First-principles data

| formula | space group | system | expt. | functional | remark | result |
|---|---|---|---|---|---|---|
| InO(OH) | Pmn2₁ | - | volume = 9.80 Å³/atom (diffraction) | DFT-HSE06 | - | volume 10 Å³/atom |
| LaSb₃S₆ | P2₁/m | - | - | DD-r2SCANH with spin-orbit coupling | - | excess of the least direct gap over the band gap by DD-r2SCANH 0.02 eV |
| Ag₂Ga₂Se₃S | C2 | Ni_Ga center | - | the study of a defect (r2SCAN, along one configuration coordinate) | - | width of the defect's emission band at half its height, at 300 K 0.24 eV; defect's Huang-Rhys factor 9.1 |
| NdNi3Ga2 | P-62m | - | - | DFT-r2SCAN | 4f moments left out | net moment 0.0 μB/atom |
| ScNbGe | I4/mmm | - | - | DFT-r2SCAN | - | shear modulus 44 GPa; Young's modulus 117 GPa |
| (1 0 0) KPtAs surface | P2₁3 | - | - | DFT-r2SCAN | - | adsorption energy of H by r2SCAN -0.39 eV; adsorption energy of CO by r2SCAN -1.59 eV; adsorption energy of H less that of CO by r2SCAN 1.20 eV |
| Bi₁₂GeO₂₀ | I23 | Cdᵢ center | - | the study of a defect (r2SCAN, against HSE06's band edges, with one trapped carrier's self-interaction removed) | - | defect's formation energy in mid-gap, under the growth that favours it 2.00 eV; interstitial's formation energy in mid-gap, from its element 1.65 eV |
| orthorhombic SiAs2 | Pbam | - | - | r2SCAN+rVV10 | - | net moment 0.0 μB/atom |
| (1 0 0) SiTeS surface | P2₁/c | - | - | r2SCAN+rVV10 | - | semilocal ionisation energy 5.75 eV; semilocal electron affinity 3.60 eV |
| Nb₃B₂ | P4/mbm | Nᵢ center | - | DFT-r2SCAN | - | binding energy of one added N atom 0.26 eV; volume that one added N atom takes up 7.1 Å³; change of the cell's net moment with one N atom added 0.00 μB |
| CsLuZnSe₃ | Cmcm | - | - | DFT-HSE06 | - | theoretical least direct gap 3.17 eV; theoretical band gap with spin-orbit coupling 2.96 eV |
| LaBi | Fm-3m | no spin | - | DFT-r2SCAN | - | density 7.82 g/cm³; cohesive energy 4.42 eV/atom; states at Fermi level 0.066 per eV per atom |
| Cs3AuSn4 | Pmmn | - | - | DFT-r2SCAN | - | volume 44 Å³/atom |
| InGa7Nb8O32 | Cm | - | - | r2SCANh | - | theoretical band gap with spin-orbit coupling 4.84 eV; density 5.12 g/cm³; energy above competing phases 12 meV/atom |
| Ra4CoO6 | R-3c | - | - | DFT-r2SCAN | - | bulk modulus 74 GPa |
| BeZnGe₂As₄ | I-42m | - | - | DFT-r2SCAN | - | net moment 0.0 μB/atom |
| Sr8Bi5Cl | I-4 | - | - | r2SCAN+rVV10 | - | density 5.82 g/cm³; energy above competing phases 43 meV/atom; cohesive energy 3.43 eV/atom |
| Rh2Ge | Pnma | temperature: 300 | - | Boltzmann equation in r2SCAN | without scattering by electrons; metallic, and in good metals electrons carry most of the heat; the lattice part leaves out scattering by electrons, so may be too high | mean lattice thermal conductivity at 300 K by the Boltzmann equation in r2SCAN 3.85 W/(m K); lattice thermal conductivity in its worst direction at 300 K by the Boltzmann equation in r2SCAN 3.59 W/(m K); ratio of the best direction's lattice thermal conductivity to the worst's at 300 K by the Boltzmann equation in r2SCAN 1.21 |
| YTa(AsO4)2(SO4) | Cc | - | - | DFT-HSE06 | - | theoretical band gap 5.2 eV |
| CaNi₆Zn₆ | Immm | - | - | DFT-r2SCAN | - | net moment 0.0 μB/atom |
| Ba2PrGaS5 | Fmmm | - | - | DFT-r2SCAN | - | density 4.68 g/cm³; energy above competing phases 32 meV/atom |
| SrIr₆Si₄ | P-6m2 | - | - | a learned potential, on slabs that it relaxed and DFT didn't | - | mean surface energy of the equilibrium shape, from slabs that a learned potential relaxed and DFT didn't 2.37 J/m²; share of the equilibrium shape on its main form of face, from slabs that a learned potential relaxed and DFT didn't 51 %; flatness of the equilibrium shape, from slabs that a learned potential relaxed and DFT didn't 1.08; elongation of the equilibrium shape, from slabs that a learned potential relaxed and DFT didn't 1; sphericity of the equilibrium shape, from slabs that a learned potential relaxed and DFT didn't 0.96 |
| Hf₄ON | P2₁/c | - | - | DFT-r2SCAN | - | energy of formation -1.6 eV/atom |
| Ti4NbGe3 | I4/mcm | - | - | DFT-r2SCAN | - | net moment 0.0 μB/atom |